First-principles data

Y2GeSiO7 [Cm], +3% uniaxial strain along [001] by SevenNet-0 (machine-learned potential) → atomic volume 14.1 Å³ per atom
trigonal ReW$_3$S$_5$Se$_3$ [P3m1] by PBE+D3(BJ) → atomic volume 18.3 Å³ per atom
monoclinic As$_2$Sb$_2$Se$_3$Te$_3$ [C2/m] by PBEsol → atomic volume 27.6 Å³ per atom
B2 potassium iodide by PBE → atomic volume 40.9 Å³ per atom; vs measured: KI (Fm-3m): volume = 44.09 Å³/atom (diffraction)
trigonal germanium nitride [P31c], biaxial ε$_∥$ = -2%, (0001) plane by PET-OMat-S (machine-learned potential) → atomic volume 12.4 Å³ per atom
ThCr2Si2-type Pd$_2$LaAs$_2$, biaxial ε$_∥$ = +4.5%, (001) plane by PBEsol → atomic volume 19.7 Å³ per atom
orthorhombic Ni$_6$La$_2$Ba$_4$O$_{13}$ [Fmmm] by PBE+U → atomic volume 15.2 Å³ per atom
hexagonal Ru$_6$La$_2$SiGe$_3$ [P-6m2], biaxial ε$_∥$ = -2.4%, (0001) plane by PBEsol → atomic volume 16.5 Å³ per atom
Zn2SnSiO6 [R3], +0.8% biaxial strain in the (0001) plane by rigid-ion Morse (force field) → atomic volume 10.2 Å³ per atom
tetragonal Cd$_3$SnSe$_3$Te [P4mm] by rev-vdW-DF2 → atomic volume 25.5 Å³ per atom
monoclinic Co$_2$GeSi [P2$_1$] by SevenNet-0 (machine-learned potential) → atomic volume 11.7 Å³ per atom
rhombohedral Ni$_4$PtFe$_3$ [R-3m], biaxial ε$_∥$ = +1.5%, (0001) plane by MACE-MPA-0 (machine-learned potential) → atomic volume 12.3 Å³ per atom
ZrN [P63/mmc], -1% biaxial strain in the (11-20) plane by LDA → atomic volume 11.5 Å³ per atom; vs measured: unstrained ZrN (Fm-3m): volume = 11.99 Å³/atom (diffraction)
orthorhombic CrMo$_2$N$_3$ [Cmc2$_1$], biaxial ε$_∥$ = +1.2%, (001) plane by PET-OMat-S (machine-learned potential) → atomic volume 9.7 Å³ per atom
Mg2HfSiO6 [R3], +2.4% uniaxial strain along [0001] by PET-OMat-S (machine-learned potential) → atomic volume 10.4 Å³ per atom
cadmium germanium phosphide chalcopyrite, uniaxial strain ∥ [100]: +1.5% by PET-MAD-S 1.6+D3(BJ) (machine-learned potential) → atomic volume 22.2 Å³ per atom; vs measured: unstrained CdGeP2 (I-42d): volume = 22.15 Å³/atom (diffraction)
cubic Pt$_3$La$_3$Sb$_4$ [I-43d] by r2SCAN → atomic volume 25.4 Å³ per atom
rhombohedral SnPbS$_3$ [R3m], biaxial ε$_∥$ = +0.8%, (0001) plane by rev-vdW-DF2 → atomic volume 24.5 Å³ per atom
tetragonal VSrN$_2$ [P4/nmm], pressurized to 20 GPa by PBEsol → atomic volume 12.0 Å³ per atom
tetragonal Al$_3$Co [P4/mmm], uniaxial strain ∥ [100]: +2.4% by PBE → atomic volume 14.3 Å³ per atom
monoclinic Al$_3$InZn$_2$O$_8$ [Cm], biaxial ε$_∥$ = -1.5%, (100) plane by PBE → atomic volume 10.6 Å³ per atom
GeSiC2 [P-6m2], at 6 GPa by GFN1-xTB (tight binding) → atomic volume 14.8 Å³ per atom
orthorhombic V$_2$TiHfO$_8$ [C222], biaxial ε$_∥$ = -1.5%, (010) plane by rSCAN → atomic volume 11.6 Å³ per atom
trigonal MoPdTe$_4$ [P-3m1], pressurized to 1 GPa by LDA → atomic volume 24.1 Å³ per atom
trigonal CoFe$_5$Se$_6$ [P-3m1] by MACE-MPA-0 (machine-learned potential) → atomic volume 15.8 Å³ per atom
3R-molybdenum disulfide by PBE+D3(BJ) → atomic volume 17.2 Å³ per atom; vs measured: volume = 17.68 Å³/atom (diffraction)
trigonal In$_6$As$_5$N [P31m] by GFN1-xTB (tight binding) → atomic volume 25.5 Å³ per atom
rhombohedral Nb$_2$Zr$_2$HfN$_5$ [R3m], uniaxial strain ∥ [0001]: -0.5% by r2SCAN → atomic volume 11.4 Å³ per atom
Ni2AsSb [P-6m2], at 4 GPa by PBEsol → atomic volume 15.0 Å³ per atom
trigonal ZnCoO$_2$ [P3m1], biaxial ε$_∥$ = +1.2%, (0001) plane by PBEsol → atomic volume 11.6 Å³ per atom
cubic gold [Im-3m] by AM05 → atomic volume 17.2 Å³ per atom; vs measured: Au (Fm-3m): volume = 16.88 Å³/atom (293 K, diffraction)
sillimanite (Al$_2$SiO$_5$) by rigid-ion Morse (force field) → atomic volume 10.0 Å³ per atom; vs measured: volume = 10.37 Å³/atom (diffraction)